Computed values

Calculations on Bi2MnScO6 (C2/c) with DFT-r2SCAN yield a volume of 13.0 Å³/atom. Calculations on NaY(SO4)2 (C2/m) with r2SCAN+rVV10 yield a volume of 13.5 Å³/atom. With DFT-r2SCAN, we obtain for In2(TeO3)3 (Pnma) a volume of 14.6 Å³/atom. Calculations on Ti5CuBi3 (P63/mcm) with r2SCAN+rVV10 yield a volume of 18.5 Å³/atom. Calculations on Ge3AsTe4 (Imm2) with r2SCAN+rVV10 yield a volume of 26.1 Å³/atom. With HSEsol, we obtain for Ga7Al8GeSb16 (P1) a volume of 28.6 Å³/atom. Calculations on GeMo7S16 (Cm) with r2SCAN+D4 yield a volume of 18.4 Å³/atom. With DFT-r2SCAN, we obtain for Pr3PdPt8 (R3m) a volume of 19.0 Å³/atom. With DFT-r2SCAN, we obtain for NaNd(SeO4)2 (P-1) a volume of 14.0 Å³/atom. With r2SCAN+rVV10, we obtain for ZrTiAs (I4/mmm) a volume of 17.6 Å³/atom. With DFT-r2SCAN, we obtain for Tl3HCl4 (Pmn21) a volume of 32.9 Å³/atom. Experiment gives RhTe (P63/mmc) a volume of 19.51 Å³/atom (diffraction). With r2SCAN+rVV10, we obtain for NiAs-type RhTe a volume of 19.7 Å³/atom. With DFT-r2SCAN, we obtain for Ba6Ag5 (C2/m) a volume of 39.2 Å³/atom. With r2SCANh, we obtain for Y3NTe3 (P21/c) a volume of 28.5 Å³/atom. Calculations on TlAsO2 (Cc) with rev-vdW-DF2 yield a volume of 19.1 Å³/atom. With DFT-r2SCAN, we obtain for CrGa2 (I4/mmm) a volume of 15.7 Å³/atom. With DFT-r2SCAN, we obtain for Sr3Cu2Ge3 (Cmcm) a volume of 24.5 Å³/atom. With DFT-r2SCAN, we obtain for ScNbSb (I4/mmm) a volume of 21.2 Å³/atom. Calculations on Mn6AlGe (P4/mmm) with r2SCAN+rVV10 yield a volume of 12.9 Å³/atom. In the lab, La (P63/mmc) shows a volume of 37.42 Å³/atom (diffraction). Calculations on dhcp La (P63/mmc) (no spin) with r2SCAN+rVV10 yield a volume of 36.0 Å³/atom. Calculations on BaSb3 (C2/m) with r2SCAN+rVV10 yield a volume of 34.8 Å³/atom. Calculations on Hf3Co (Cmcm) with DFT-r2SCAN yield a volume of 19.1 Å³/atom. Calculations on Ca3Pd6Sb5 (Pmmn) with DFT-r2SCAN yield a volume of 21.4 Å³/atom. Calculations on Ce3Te4 (I-43d) with DFT-r2SCAN yield a volume of 32.4 Å³/atom. With optB86b-vdW, we obtain for TiTe3 (P21/m) a volume of 26.9 Å³/atom. With r2SCAN+rVV10, we obtain for BaGa3Sn (I4mm) a volume of 24.5 Å³/atom. With DFT-r2SCAN, we obtain for MgAg3In3 (Ia-3d) a volume of 21.2 Å³/atom. With DFT-r2SCAN, we obtain for Ca3LaIr (C2/m) a volume of 34.7 Å³/atom. With DFT-r2SCAN, we obtain for Ba4Hf3O10 (I4/mmm) a volume of 15.5 Å³/atom. Calculations on Mo3Be2B2 (Immm) with DFT-r2SCAN yield a volume of 10.2 Å³/atom. Calculations on Sc4SbTe4 (C2/m) with r2SCAN+rVV10 yield a volume of 27.5 Å³/atom. With DFT-r2SCAN, we obtain for HfTi6Mn2 (C2/m) a volume of 16.0 Å³/atom.